Calculated properties

Within HSE06, Reuss's bound, as under hydrostatic pressure, body-centered orthorhombic beryllium hydride is found to have a bulk modulus B$_{0}$ of 24 GPa.
Within revTPSS, rock-salt MgS in Fm-3m (remark: without LO-TO splitting) is found to have a highest-frequency Γ mode without LO–TO splitting of 239 cm^-1. In experiments on it, the highest zone-centre phonon is 240 cm⁻¹ (infrared spectroscopy).
Within SCAN, thenardite-type cadmium orthosilicate is found to have a single-crystal elastic constant C33 of 295 GPa, a single-crystal elastic constant C44 of 24.7 GPa and a single-crystal elastic constant C66 of 42.9 GPa.
dolomite CaMg(CO3)2 in R-3 was studied in revPBE+D3, where its static relative permittivity equals 7.9. Experiment gives it a static permittivity of 8 (dolomite).
Within revTPSS, platinum diselenide in P$\bar{3}$m1 (remark: the same as without the splitting, since it is a metal in revTPSS) is found to have a highest zone-center phonon frequency with LO-TO splitting of 223 cm^-1.
inverse spinel cobalt gallate in Imma was studied in PBE+U (remark: of the electrons alone, at long wavelengths), where its optical refractive index equals 2.16 and its optical birefringence equals 0.0271. Experiment gives CoGa2O4 (spinel, Fd-3m) a refractive index of 1.999 (single crystal, at 600 nm, ellipsometry).
rock salt magnesium oxide was studied in HSEsol, where its volume equals 9.1 Å³/atom. Experiment gives it a volume of 9.33 Å³/atom (diffraction).
Within vdW-DF2, Sc$_{2}$Cu$_{2}$Sr$_{3}$O$_{5}$S$_{2}$ in I4/mmm is found to have a calculated energy band gap of 1.44 eV. Experimentally, it has an optical gap of 3.1 eV (at an unstated temperature).
Within r2SCANh, strontium hydroxide in Pnma is found to have a calculated energy band gap of 5.68 eV.
zircon-type erbium phosphate was studied in B3LYP (remark: the highest of several in any direction), where its longitudinal optical phonon frequency at the Γ point equals 1182 cm^-1.
Within r2SCAN, Cs2SO4 in Pnma (remark: the highest polar mode's) is found to have a long-wavelength transverse optical (TO) phonon frequency of 1118 cm^-1.
Within B3LYP, ErPdBi in F-43m is found to have a volume of 25.5 Å³/atom.
α-tungsten disilicide was studied in PBEsol, where its formation energy per atom equals -0.45 eV per atom. Experimentally, WSi2 (I4/mmm) has a formation enthalpy of -22.168 kcal/mol, or -0.32043 eV/atom (298 K).
orthorhombic palladium diselenide (with r2SCAN cell and atomic positions) was studied in DD-r2SCANH with spin-orbit coupling, where its calculated smallest valence-to-conduction band separation at the same k-point equals 1.34 eV.
Within rVV10, Reuss's bound, as under hydrostatic pressure, bismuthinite (Bi2S3) in Pnma is found to have a bulk modulus B$_{0}$ of 36 GPa. As measured, Bi2S3 (Pnma) has a bulk modulus of 36.6 GPa (pressure-volume equation of state).
Within HSEsol, α-titanium is found to have a volume of 16.7 Å³/atom. In the lab, it shows a volume of 17.64 Å³/atom (diffraction).
Within AM05, L21 SnHfRu$_{2}$ is found to have a formation energy per atom of -0.63 eV per atom.
Within r2SCAN0, sodium nitrite in Imm2 is found to have a formation energy per atom of -0.89 eV per atom. Experiment gives NaNO2 (Imm2) a formation enthalpy of -86.6 kcal/mol, or -0.939 eV/atom (298 K).
Within PBE+D3, natrotantite (Ta$_{4}$Na$_{2}$O$_{11}$) is found to have a volume of 12.1 Å³/atom. As measured, it has a volume of 11.99 Å³/atom (diffraction).
Within B3LYP, RbBO2 in R-3c is found to have a volume of 17.1 Å³/atom. Experiment gives RbBO2 (R-3c) a volume of 16.12 Å³/atom (293 K, diffraction).
Within revPBE+D3, CsCl-type zirconium cobalt is found to have a formation energy per atom of -0.33 eV per atom. Experimentally, ZrCo (Pm-3m) has a formation enthalpy of -71.6 kJ/mol (298 K, direct synthesis calorimetry).
Within MS2, double perovskite tricalcium tungstate is found to have a volume of 12.8 Å³/atom. Experiment gives Ca3WO6 (P21/c) a volume of 12.91 Å³/atom (diffraction).
Ta$_{5}$Ge$_{3}$ in I4/mcm was studied in optB86b-vdW, where its unit cell dimension a equals 6.629 Å and its c lattice constant equals 12.013 Å. When it is measured, a = 6.6, c = 12.01 Å (α, tetragonal).
pyrite-type osmium disulfide was studied in revTPSS, where its calculated energy band gap equals 0.00 eV. In experiments on it, the optical gap is 2.0 eV (298 K).